r2SCAN predicts that CsRbBr2F2 (I4mm) has a static dielectric constant of 8.5. r²SCAN+D3(BJ)-ATM predicts that BiBaPO₆ (#149) has a static dielectric constant of 12.2. PBEsol gives AlInBeSeS₃ (#1) a static dielectric constant of 9.3. PBEsol gives CdZnGeSe4 (I-4) (+2.4% uniaxial strain along [100], other dimensions held) (remark: doubtful) a static dielectric constant of 12.0. PBEsol gives post-perovskite magnesium metagermanate (#63) (+1% (010) biaxial strain) a static dielectric constant of 24.0. In the lab, unstrained MgGeO3 (Pbca) shows a static permittivity of 6.8 (polycrystal, microwave dielectric measurement). r2SCAN predicts that LiGaSe2 (I-42d) has a static dielectric constant of 8.0. r2SCAN predicts that MoBa₃O₆ (#12) (+1.5% equibiaxial strain in (001), other strain components zero) has a static dielectric constant of 46.0. PBEsol gives LaWN3 (Pmc21) (on the lattice of YWN3) a static dielectric constant of 31.7.